Calculated properties

Crystal, Symmetry, System, experiment, Functional, Remark, Result
ordered Sn0.125Si0.875C, Pm, -, -, PET-OMAD-S (machine-learned potential), -, B0 201 GPa
hafnia (HfO2), P4_2/nmc, -, -, LDA, doubtful: it includes the strain energy of another functional's geometry, energy relative to the fluorite phase -20.65 meV/atom
ordered Si0.5Ge0.5, R-3m, under uniaxial strain of -2% in the [11-20] direction, -, GFN1-xTB (tight binding), -, lowest zone-center optical phonon frequency (negative if imaginary) 63.27 1/cm
SnSi5C4Ge2, P3m1, "+2.4% strain along the [1-100] axis, no transverse cell relaxation", -, PBE, -, density of states N(E) averaged over approximately EF ± 0.4 eV 0.157 states/eV per atom; uniaxial normal stress (compression negative) 4.344 GPa
K2LiScCl6, Fm-3m, -, -, r²SCAN, -, heat of formation -2.31 eV atom⁻¹
K2TaVO6, P4/mmm, -, -, PET-MAD-S 1.6 (machine-learned potential), -, mean atomic volume 11.9 Å^3/atom
half-Heusler MgNiBi, F-43m, at 2 GPa, -, r²SCAN, -, density of states N(E) averaged over approximately EF ± 0.2 eV 0.461 states/eV per atom; mean Fermi speed 7.097 10⁵ m/s
hcp magnesium metal, -, (11-20)-plane biaxial strain: -1.6%, unstrained Mg (P63/mmc): volume = 23.24 Å³/atom (diffraction), PBEsol, -, mean atomic volume 22.0 Å^3/atom
Hf3ZrO8, P-4m2, "+1.6% biaxial strain in the (100) plane, other dimensions held", -, BLYP, -, electron effective mass m* 1.04 mₑ
Sc3InAlN5, Imm2, -0.75% biaxial strain in the (001) plane, -, PET-OMat-S (machine-learned potential), -, strain energy 1.677 meV/atom; mean biaxial stress (tension positive) -3.262 GPa
Nb2Cr2CN, P4mm, +3% uniaxial strain along [100], -, PW91, -, density of states N(E) averaged over approximately EF ± 0.2 eV 0.459 states/eV per atom
cubic scandium mononitride, -, -, Debye temperature = 721 K, BLYP, -, longitudinal sound velocity vl (polycrystalline) 9.587 km/s; transverse wave speed cT in a polycrystalline solid 5.962 km/s; θD^el 857.7 K